{"formula": "rock-salt ZrN", "sg": "#225", "xc": "PBEsol", "average volume per atom [Å3/atom]": 11.8, "lab value": "volume = 11.99 Å³/atom (diffraction)"}